DFT results

When Cl in P21/c (at 3 GPa) is calculated with rVV10 (remark: without LO-TO splitting), the top zone-centre optical mode is 412 cm-1. Experiment gives Cl (Cmce) at ambient pressure a highest zone-centre phonon of 539 cm⁻¹ (Raman spectroscopy).